DFT results

Formula & Symmetry & Case & Theory & Remark & Volume [Å^3/atom] & experimental value \\
\hline
Au6LiAg & Cmmm & - & PET-MAD-S 1.6 (machine-learned potential) & - & 17.3 & - \\
Al$_5$AsP$_4$ & No. 82 & under an applied pressure of 2 GPa & DFT (r2SCAN) & - & 20.5 & - \\
CdF$_6$Pt & No. 148 & - & DFT (r2SCAN) & - & 13.8 & volume = 13.82 Å³/atom (diffraction) \\
COZr$_2$ & No. 166 & - & DFT (r2SCAN) & - & 12.7 & - \\
CNNbZr & No. 123 & - & DFT (PBEsol) & - & 11.4 & - \\
Sn4SiGe3 & R3m & - & hybrid DFT (HSE06) & - & 28.4 & - \\
P3O4Br & P4/mmm & - & DFT (r2SCAN) & - & 12.4 & - \\
CsMgP & No. 129 & - & SCAN & - & 29.0 & - \\
Ca6ZrS8 & Fm-3m & - & DFT (r2SCAN) & - & 24.1 & - \\
V4Au3 & P6/mmm & - & DFT (PBEsol) & - & 15.4 & - \\
NSc$_2$Ti & No. 71 & - & PET-OMAD-S (machine-learned potential) & - & 16.4 & - \\
CdHgTe$_4$Zn$_2$ & No. 111 & - & r2SCAN+D3(BJ)+SOC & - & 31.2 & - \\
CGa$_2$S & No. 122 & - & OFR2 & - & 15.6 & - \\
Mg$_2$SSe$_4$TeZn$_4$ & No. 1 & - & DFT (PBEsol) & - & 23.9 & - \\
BaBi$_{10}$Sr & No. 12 & - & DFT (r2SCAN) & doubtful: it relaxed to a cell whose proportions differ from the given one's by over 8% & 35.6 & - \\
dhcp palladium & - & - & AM05 & - & 14.4 & Pd (Fm-3m): volume = 14.75 Å³/atom (diffraction) \\